Computed values

Calculations on a 2D sheet of InBiNb2S4Se4 with r2SCAN yield a calculated direct band gap of 0.666 eV.

With HSE06@PBE, we obtain for monoclinic SiGe3O8 (C2) a calculated direct band gap of 5.479 eV.

Calculations on orthorhombic PbSrHfSnO6 (Pmmm) (at 3 GPa) with vdW-DF-cx yield a calculated direct band gap of 3.276 eV.

With optB88-vdW, we obtain for trigonal HfSnS2Se2 (P3m1) (at 4 GPa) a calculated direct band gap of 1.326 eV.

With LDA, we obtain for monoclinic BeCd4Zn3Te8 (Pm) (+1% (100) biaxial strain) a calculated direct band gap of 0.901 eV.

With GFN1-xTB (tight binding), we obtain for zinc-blende BP (F-43m) (+3% (001) biaxial strain) a calculated direct band gap of 2.662 eV. Measurements on BP (F-43m) find a smallest direct gap of 4.25 eV (film, photo- and electroreflectance).

With HSE06@PBE, we obtain for cubic Ba2AgSb (Fm-3m) (-0.5% (110) biaxial strain) a calculated direct band gap of 0.945 eV.

Calculations on rock-salt LiBr (Fm-3m) (strained +3.6% in shear between [001] and [110]) with GW (G0W0@PBE) yield a calculated direct band gap of 7.007 eV. In the lab, unstrained LiBr (Fm-3m) shows a band gap of 7.9 eV.

With GW (G0W0@PBE), we obtain for cubic TiPtSi (F-43m) (keeping the HfPtSi lattice) a calculated direct band gap of 2.146 eV.

Calculations on hexagonal SnSiC2 (P63mc) (-0.8% (0001) biaxial strain) with GW (G0W0@PBE) yield a calculated direct band gap of 2.829 eV.

Calculations on rhombohedral Cs3LuCl3Br3 (R3m) (at 1 GPa) with HSE06@PBE yield a calculated direct band gap of 5.689 eV.

Calculations on trigonal GaAl2N3 (P3m1) (+0.75% (10-10) biaxial strain) with GW (G0W0@PBE) yield a calculated direct band gap of 4.269 eV. Measurements on GaAl2N3 (alloy, P63mc) find a band gap of 4.87 eV (film, optical transmittance and reflectance).

Calculations on orthorhombic WMo3S8 (Pmm2) with HSE06@PBE yield a calculated direct band gap of 1.992 eV.

Calculations on stishovite (SiO2) (at 2.5 GPa) with HSE06@PBE yield a calculated direct band gap of 7.660 eV. Experiment gives SiO2 (P42/mnm) at ambient pressure an optical gap of 8.75 eV (single crystal, 290 K, optical absorption threshold).

Calculations on tetragonal Ge2SiN4 (I-42d) (+1.5% uniaxial strain parallel to [100]) with PBE yield a calculated direct band gap of 2.370 eV.

With r2SCAN, we obtain for CuPt-type InGaAs2 (remark: doubtful: the gap is so narrow that the bands may be crossed or inverted) a calculated direct band gap of 0.119 eV. Experiment gives Ga0.5In0.5As (alloy, F-43m) a band gap of 0.81 eV.